MACE-MPA-0 (machine-learned potential) predicts that Bi on the Pb site in CaPbSe4Sr2 [P2/m, #10] (1-in-4 replacement) has an energy of substitution of 0.99 eV.

r²SCAN gives an Al5CuNi2(11-20) slab [R3m, #160] (t_film = 5.6 Å) an electron work function of 4.34 eV.

WC gives BaS3Sn [C2/m, #12] a hole effective mass mh* harmonically averaged over directions of 1.145 m0 and a maximum zone-centre vibrational frequency of the computational cell of 368.8 1/cm.

LDA gives ordered Ge0.625Si0.375 [Amm2, #38] a theoretical energy gap between occupied and unoccupied states of 0.156 eV and a theoretical largest gap near EF of 0.223 eV.

vdW-DF predicts that O3RuSr [I4/mcm, #140] has an electronic DOS in a window of about ±0.4 eV centered on the Fermi energy of 0.529 states/eV per atom, a spin polarization near the Fermi level of -20.31 % and a largest single-site spin moment (m_max) of 1.179 Bohr magnetons. As measured, O3RuSr (Pnma) has an ordered moment of 1.4 μB (for Ru, neutron powder diffraction).

PET-OMat-S (machine-learned potential) predicts that Ge4Pt3RuZr4 [Pm, #6] has a formation enthalpy of -0.93 eV atom⁻¹.

MS0 predicts that Si substituting for Ge in LiScPtGe [F-43m] (1 in 8) has a theoretical largest gap near EF of 1.059 eV and a theoretical energy gap between occupied and unoccupied states of 1.059 eV.

LDA gives Fe on the Rh site in NbNi4Rh [F-43m, #216] (1-in-4 replacement) an electronic DOS in a window of about ±0.4 eV centered on the Fermi energy of 1.182 states/eV per atom, a spin polarization near the Fermi level of -18.39 %, a net spin magnetization integrated over the cell of 5.091 Bohr magnetons and a largest single-site spin moment (m_max) of 2.794 Bohr magnetons.

PBEsol+DMFT gives Pd substituting for W in Ba2WO5 [Pnma] (1 in 4) a largest lasting magnetic moment of any d shell in the paramagnetic regime of 0.108 Bohr magnetons and an instantaneous d-shell moment (maximum over sites) of 1.220 Bohr magnetons.

HSE06 gives a Bi2FeHfO6(010) slab [P2_1/c, #14] (t_film = 6.0 Å) an ionization energy of 4.32 eV.

PBEsol predicts that AuCu4Sn [C2, #5] has a volume of 14.0 Å^3/atom.

PBEsol gives an ordered Ba2.5Ca0.5Mg2(101) slab [P4/mmm, #123] (t_film = 12.6 Å) (remark: doubtful) an electronic DOS in a window of about ±0.2 eV centered on the Fermi energy of 1.239 states/eV per atom.

vdW-DF3-opt2 gives a Rh3Ru(100) slab [I4/mmm, #139] (t_film = 9.4 Å) an electron work function of 5.33 eV.

SevenNet-0 (machine-learned potential) gives a neutral W-on-Ti antisite defect (site 2 of 4) in C10CrTi8W [C2/m, #12] (40-atom cell, μi = μi(pure element)) an E_form of 1.20 eV.

HSE06 predicts that a (001) slab of Co3Ni2Pt (~10 Å thick, outermost Co replaced by Cu) (remark: doubtful: the run may have ended in a false, metastable or unconverged electronic or spin state) has an electron work function of 4.19 eV.

HSE06 predicts that the neutral B interstitial in AuMn3N [Pm-3m, #221] (supercell size: 35 atoms) (remark: not the ground state) has a net spin magnetization integrated over the cell of 77.92 Bohr magnetons and a largest single-site spin moment (m_max) of 3.706 Bohr magnetons.

r²SCAN+D3(BJ) predicts that AgTi4Zn [P4/mmm, #123] has a volume of 16.2 Å^3/atom.

HLE17 predicts that hexagonal Si2Y has an electronic DOS in a window of about ±0.4 eV centered on the Fermi energy of 0.539 states/eV per atom.

r²SCAN+SOC gives In on the Ga site (12-fold site) in Ga3N2Y7 [P2/m, #10] (1-in-6 replacement) an energy of substitution of -0.21 eV.

LDA gives a neutral Se-on-Ga antisite defect (site 3 of 4) in Ga4In4SeTe7 [Pm, #6] (32-atom cell, μi = μi(pure element)) (remark: doubtful: it includes the strain energy of another functional's geometry) an E_form of 1.48 eV.

HISS gives a Hf4MnRh3(110) slab [P4/mmm, #123] (t_film = 6.8 Å) (remark: doubtful: it includes the strain energy of another functional's geometry) a surface energy per unit area of 1.50 J m-2.

r²SCAN predicts that In on the Sn site in La2Pt3Sn [P6_3/mmc, #194] (1-in-6 replacement) has an energy of substitution of 0.46 eV.

r²SCAN+SOC gives Ga on the Al site in Al3Cu2Hf3Rh [P31m, #157] (1-in-9 replacement) an electronic DOS in a window of about ±0.4 eV centered on the Fermi energy of 0.574 states/eV per atom.

MACE-MPA-0 (machine-learned potential) predicts that GeNbSiTa2Zr [Imm2, #44] has a formation enthalpy of -0.52 eV atom⁻¹.

r²SCAN gives the (11-20) surface of AgZn2Ga [R3m] (7.3 Å film) a theoretical energy gap of 0.00 eV.

r²SCAN predicts that a neutral S-on-Te antisite in HgZn2S2Te [P3m1] (24-atom cell) has an average outward displacement of the defect's nearest neighbors of -0.203 Å and a largest displacement of a host atom of 0.210 Å.

LDA predicts that Nb substituting for Ta (next to 6 Se) in Ta2W2Se7Te [Pm] (25% Nb) has an electronic DOS in a window of about ±0.4 eV centered on the Fermi energy of 0.490 states/eV per atom.

r²SCAN gives the neutral C vacancy (next to 2 Ta and 4 Ti) in C5TaTi4 [I4/m, #87] (supercell size: 30 atoms) an average outward displacement of the defect's nearest neighbors of 0.095 Å and a largest displacement of a host atom of 0.111 Å.

PBEsol gives AlGa3Ni2Y2 [Cm, #8] a polycrystalline longitudinal sound velocity of 5.178 km/s, a S-wave velocity of the polycrystalline material of 2.918 km/s and a θD^el of 376.8 K.

RS-DDH gives AlN [R3m] a theoretical largest gap near EF of 5.737 eV and a theoretical energy gap between occupied and unoccupied states of 5.737 eV. Measurements on AlN (wurtzite, P63mc) find a band gap of 6.2 eV (298 K).

PET-OMAD-S (machine-learned potential) predicts that ZrNb2Pt [Ama2] has a volume of 17.7 Å^3/atom.

r²SCAN+SOC gives a RuSc2Sn(110) slab [P4/mmm, #123] (t_film = 9.1 Å) (remark: doubtful) an electronic DOS in a window of about ±0.2 eV centered on the Fermi energy of 0.755 states/eV per atom.